Computed values

intermetallic ZrCu$_2$Hg (space group Fm$\bar{3}$m, No. 225) by MACE-MPA-0 (machine-learned potential) -> formation energy -0.11 eV per atom
intermetallic Nd$_4$NiIn (space group F$\bar{4}$3m, No. 216) by DFT-PBE -> formation energy -0.30 eV per atom
Sn5STe4 (space group I4/mmm) by PET-MAD-S 1.6 (machine-learned potential) -> formation energy -0.28 eV per atom
C15 HfZn2 (space group Fd-3m) by DFT-PBE (remark: doubtful: it includes the strain energy of another functional's geometry) -> formation energy -0.20 eV per atom
Ti2P4Se (space group P-6m2) by PET-OMAD-S (machine-learned potential) -> formation energy -0.11 eV per atom
intermetallic Fe$_2$RhCo (space group Cmmm, No. 65) by DFT-PBE (remark: doubtful: it includes the strain energy of another functional's geometry) -> formation energy -0.05 eV per atom
SSb$_6$Se$_4$Te$_4$, two-dimensional structure by LAK (remark: doubtful: it includes the strain energy of another functional's geometry) -> formation energy -0.10 eV per atom
C$_3$Pb$_6$Si (space group R3m, No. 160) by PET-OMAD-S (machine-learned potential) (remark: doubtful: it includes the strain energy of another functional's geometry) -> formation energy 0.73 eV per atom
GeNiPtSi (space group Pmc2$_1$, No. 26) by DFT-PBE (remark: doubtful: it includes the strain energy of another functional's geometry) -> formation energy -0.44 eV per atom
intermetallic Tm$_4$Mn$_3$Al$_{16}$ (space group P4/mmm, No. 123) by DFT-PBE -> formation energy -0.32 eV per atom
AlAs$_4$Ga$_6$P$_3$ (space group R3m, No. 160) by DFT-PBEsol -> formation energy -0.36 eV per atom
Ta2Nb2WGe5 (space group R-3m) by DFT-PBEsol -> formation energy 0.13 eV per atom
SrMnTiSe$_4$ (strontium manganese titanium selenide) (space group Imma, No. 74) by DFT-PBEsol -> formation energy -0.97 eV per atom
titanium dioxide (space group P6$_2$22, No. 180) by rSCAN -> formation energy -3.18 eV per atom; vs observed: TiO2 (rutile, P42/mnm): formation enthalpy -912 kJ/mol (298 K)
intermetallic Zn$_2$SmNd (space group Fm$\bar{3}$m, No. 225) by PET-OMat-S (machine-learned potential) -> formation energy -0.33 eV per atom
LiMgPdSn-type CoCrFeGa by DFT (r2SCAN) (remark: doubtful: it includes the strain energy of another functional's geometry) -> formation energy 0.00 eV per atom
La2RhIn8 (space group P4/mmm) by AM05 (remark: doubtful: it includes the strain energy of another functional's geometry) -> formation energy -0.50 eV per atom
Ge$_3$SeTe$_2$ (space group C2/m, No. 12) by DFT (LDA) (remark: doubtful: it includes the strain energy of another functional's geometry) -> formation energy -0.12 eV per atom
hafnium disulfide (space group Fm$\bar{3}$m, No. 225) by MACE-MPA-0 (machine-learned potential) -> formation energy -1.26 eV per atom
intermetallic Sn$_5$Bi$_3$ (space group R3m, No. 160) by DFT-PBEsol -> formation energy 0.02 eV per atom
ordered TiS$_{0.5}$Se$_{1.5}$ (space group P3m1, No. 156) by DFT (LDA) -> formation energy -1.24 eV per atom
boron nitride (space group Fmm2, No. 42) by DFT (r2SCAN) (remark: doubtful: it includes the strain energy of another functional's geometry) -> formation energy -1.37 eV per atom; vs observed: BN (phase not stated): formation enthalpy -254.4 kJ/mol (298 K)
barium monosilicide (space group Cmcm, No. 63) by DFT-PBE (remark: doubtful: it includes the strain energy of another functional's geometry) -> formation energy -0.43 eV per atom; vs observed: formation enthalpy -100 kJ/mol (give or take 0.03, by Knudsen effusion)
TiBiRu$_2$O$_6$ (titanium bismuth ruthenium oxide) (space group R3, No. 146) by DFT-PBEsol -> formation energy -1.47 eV per atom